AgPdF6 (P-1): calculated and measured properties

### Volume
| source | value | notes |
|---|---|---|
| PBE | 14.61 Å³/atom | calculated |
| r2SCAN | 13.29 Å³/atom | calculated |
| expt. | 13.19 Å³/atom | diffraction |